tetragonal lanthanum cobalt germanide LaCoGe3 [I4mm, no. 107] by r²SCAN+D4 -> a 4.328 Å, cell parameter along the c axis 9.819 Å; vs measured: a = 4.35, c = 9.868 Å (diffraction)
skutterudite PrRu4P12 by HSE06 hybrid DFT -> a 8.028 Å; vs measured: a = 8.042 Å (filled skutterudite)
triclinic thallium tantalum sulfide Tl4Ta2S11 [P-1, no. 2] by DFT (PBEsol) -> a 7.673 Å, b-axis lattice constant 8.829 Å, cell parameter along the c axis 13.176 Å, unit cell angle ∠(b, c) 73.12 degrees, crystallographic angle β 88.88 degrees, angle between the a and b axes 85.90 degrees
orthorhombic LaTe3 (lanthanum tritelluride) [Cmcm, no. 63] by r²SCANh -> a 4.446 Å, b-axis lattice constant 27.066 Å, cell parameter along the c axis 4.416 Å; vs measured: a = 4.404, c = 4.421 Å (single crystal, synchrotron X-ray diffraction, on the paper's own axes)
cubic YbAs (ytterbium arsenide) [Fm-3m, no. 225] by optB88-vdW -> a 5.788 Å; vs measured: a = 5.698 Å (diffraction)
orthorhombic CaTaO2N (calcium tantalum oxynitride) [Pmc21, no. 26] by revTPSS -> a 7.801 Å, b-axis lattice constant 5.569 Å, cell parameter along the c axis 5.676 Å
θ-CuAl2 [I4/mcm] by AM05 -> a 6.020 Å, cell parameter along the c axis 4.776 Å; vs measured: a = 6.062, c = 4.89 Å (tetragonal)
orthorhombic barium lanthanum indium sulfide BaLa2In2S7 [Pbam, no. 55] by BLYP -> a 12.003 Å, b-axis lattice constant 12.888 Å, cell parameter along the c axis 4.155 Å
monoclinic CrF2 (chromium difluoride) [P21/c, no. 14] by BLYP -> a 3.773 Å, b-axis lattice constant 4.792 Å, cell parameter along the c axis 5.561 Å, crystallographic angle β 119.81 degrees; vs measured: a = 3.505 Å (diffraction cell quoted from ICSD 31827, on the paper's own axes)
tetragonal Na2MnGe2Se6 [I4/mcm, no. 140] by LAK -> a 7.980 Å, cell parameter along the c axis 19.424 Å; vs measured: a = 7.772, c = 19.077 Å (153 K, diffraction)
tetragonal Heusler Rh2FeSn by vdW-DF-cx -> a 4.091 Å, cell parameter along the c axis 7.024 Å; vs measured: a = 4.15, c = 6.91 Å
ZnO (zinc(II) oxide) by revTPSS -> a 3.260 Å, cell parameter along the c axis 5.240 Å; vs measured: a = 3.24, c = 5.18 Å (wurtzite)
L21 Rh2MnGe by PBE0 -> a 6.039 Å; vs measured: a = 6.03 Å (L2_1 Heusler)
rock-salt KCl [Fm-3m] by HSE06 hybrid DFT -> a 6.344 Å; vs measured: a = 6.295 Å
monoclinic rubidium indium sulfide RbInS2 [C2/c, no. 15] by r²SCANh -> a 11.159 Å, b-axis lattice constant 11.159 Å, cell parameter along the c axis 15.684 Å, crystallographic angle β 100.30 degrees; vs measured: a = 11.065, b = 11.064, c = 15.58 Å (single crystal, 153 K, single-crystal X-ray diffraction, on the paper's own axes)
A15 Nb3Pb by DFT (PBE) -> a 5.371 Å; vs measured: a = 5.27 Å (Cr3Si type)